Calculated properties

barium uranium nickel oxide Ba$_{2}$UNiO$_{6}$ [No. 225] by PBEsol+SOC -> net magnetization 0.2 Bohr magnetons per atom
RuCuAl$_{3}$ intermetallic [No. 107] by PBEsol -> DOS within ~0.2 eV of E$_{F}$ 0.262 states/eV per atom
scandium titanium germanide Sc$_{2}$TiGe [No. 63], in the unit cell of TiNb$_{2}$Ge by r²SCAN -> polycrystalline longitudinal sound velocity 6.686 km s⁻¹, polycrystalline shear wave velocity 3.594 km s⁻¹, Debye temperature from elastic constants 467.6 K
Cr3C2 [P4/mbm], +1% biaxial strain in the (110) plane by OFR2 -> average volume per atom 8 Å³ per atom; vs observed: unstrained Cr3C2 (Pnma): volume 9.02 Å³/atom (diffraction)
SrCaAu$_{2}$Pb$_{2}$ intermetallic [No. 164] by OFR2 -> theoretical bandgap 0.0 eV
C$_{18}$H$_{18}$Cl$_{2}$N$_{2}$O$_{2}$ [No. 2], (010) biaxial strain, ε = -1% by PET-OMat-S+D3(BJ) (machine-learned potential) -> average volume per atom 10 Å³ per atom; vs observed: unstrained C18H18Cl2N2O2 (P-1): volume 10.47 Å³/atom (295 K, diffraction)
MgCdGe$_{2}$As$_{4}$ [No. 5], ordered C2 structure by HSE06 -> enthalpy of formation -0.3 eV atom⁻¹
MnFe$_{2}$Pt$_{2}$Pd intermetallic [No. 123] by revTPSS (remark: doubtful: it includes the strain energy of another functional's geometry) -> enthalpy of formation -0.2 eV atom⁻¹